Simulation summary

HoVO<sub>4</sub> (space group I4<sub>1</sub>/amd, No. 141) / r²SCAN / atomic volume: 13 Å^3/atom [expt.: volume = 13.30 Å³/atom (diffraction)]